formula  symmetry  system  theory  atomic volume [Å3/atom]  lab value
orthorhombic Ni2CuSn  #38  at 3 GPa  CHGNet 0.3.0 (machine-learned potential)  13.0  Ni2CuSn (Fm-3m) at ambient pressure: volume = 13.05 Å³/atom (diffraction)
trigonal Pb8C7Ge  #156  -  rev-vdW-DF2  20.4  -
orthorhombic Ba4AlSn3  #25  +2.4% (001) biaxial strain  PET-MAD-S 1.6 (machine-learned potential)  40.5  -
cubic Mn6Rh7Ga16  #225  -  PBE  15.5  -
monoclinic CaTiCd4Sb4  #10  -  PET-OMat-S (machine-learned potential)  27.6  -
rhombohedral RuCoNi2Si8  #160  at 6 GPa  PBEsol  12.8  -
bct elemental tin  #139  -  SCAN  26.8  volume = 29.51 Å³/atom (diffraction)
cubic lanthanum hexaboride  #221  -2% (111) biaxial strain  PBEsol  9.8  unstrained LaB6 (Pm-3m): volume = 10.26 Å³/atom (diffraction)